[HSE06@PBE] Al5InN6 (P31m), (10-10) surface, 9.6 Å film: calculated direct band gap = 3.580 eV
[LAK] Cd2Hg3SeTe4 (Imm2), (100) surface, 6.8 Å film: calculated direct band gap = 1.272 eV
[HSE06@PBE] monoclinic BiSbSe3 (Cm), two-dimensional structure, 1L nanosheet: calculated direct band gap = 1.629 eV
[DFT (PBE)] monoclinic Te8S (C2): calculated direct band gap = 0.197 eV
[HSE06@PBE] trigonal HfSSe (P3m1), two-dimensional structure, 2 monolayers: calculated direct band gap = 2.537 eV
[HSE06@PBE] monoclinic KSbSe2 (P2/c): calculated direct band gap = 1.893 eV
[HSE06@PBE] pyrite-type ZnSe2 (Pa-3): calculated direct band gap = 1.879 eV
[PBE+D3(BJ)] wurtzite AlAs, (10-10) slab, film 14.0 angstroms in thickness: calculated direct band gap = 1.693 eV; vs measured: bulk AlAs (zincblende, F-43m): smallest direct gap 3.14 eV (300 K, transmission)
[DFT (PBEsol)] orthorhombic Zn2MgSeTe2 (Imm2), (010) slab, film 6.4 angstroms in thickness: calculated direct band gap = 1.429 eV
[PBE+D3(BJ)] InGa2Se2S (Cm): calculated direct band gap = 0.792 eV
[HSE06 hybrid DFT] MgCdCl4 (C2/m), sheet, 3 layers: calculated direct band gap = 5.458 eV
[DFT (PBEsol)] trigonal GeMg2Se3 (P-3m1): calculated direct band gap = 1.246 eV
[HSE06 hybrid DFT] rhombohedral SiC (R-3m), (11-20) slab, film 13.9 angstroms in thickness (remark: doubtful: the step to a band edge, which was taken from another method's bands, may not hold here): calculated direct band gap = 0.211 eV; vs measured: bulk SiC (cubic, F-43m): smallest direct gap 6.0 eV (300 K)
[r2SCAN meta-GGA] monoclinic Ge2Si (C2/m), (100) slab, 5.9 Å film with H-terminated surfaces: calculated direct band gap = 1.747 eV
[DFT (PBE)] MgZnO2 (P3m1), (11-20) surface, 6.6 Å film: calculated direct band gap = 2.206 eV; vs measured: MgZnO2 (alloy, P63mc): band gap 4.5 eV (film)
[r²SCAN+D3(BJ)] Bi2Sb4Se6Te3 (C2/m), sheet, 2 layers: calculated direct band gap = 0.747 eV